Simulation summary

At the HSE06 level, rubidium lithium bismuth antimonide (Rb4Li2BiSb) (Amm2) (uniaxial [001] strain of -1.5%) shows a V/N of 40.4 Å^3/atom.

At the GGA-PBEsol level, CsCl-type rubidium iodide shows a polycrystalline shear wave velocity of 1.352 km s⁻¹ and a Debye temperature from elastic wave velocities of 129.4 K. In the lab, RbI (Fm-3m) shows a transverse speed of sound of 1.2 km/s (at 298 K) and a Debye temperature of 103 K.

According to r²SCAN, ZB indium monophosphide (uniaxial [110] strain of +0.8%) (remark: without LO-TO splitting) has a highest Γ-point phonon frequency of 296 cm-1. In experiments on unstrained InP (zinc blende, F-43m), the highest zone-centre phonon is 305 cm⁻¹ (single crystal, 300 K, Raman scattering).

At the HLE17 level, SnBi4Se7 (P-3m1) shows a me* of 0.22 m0.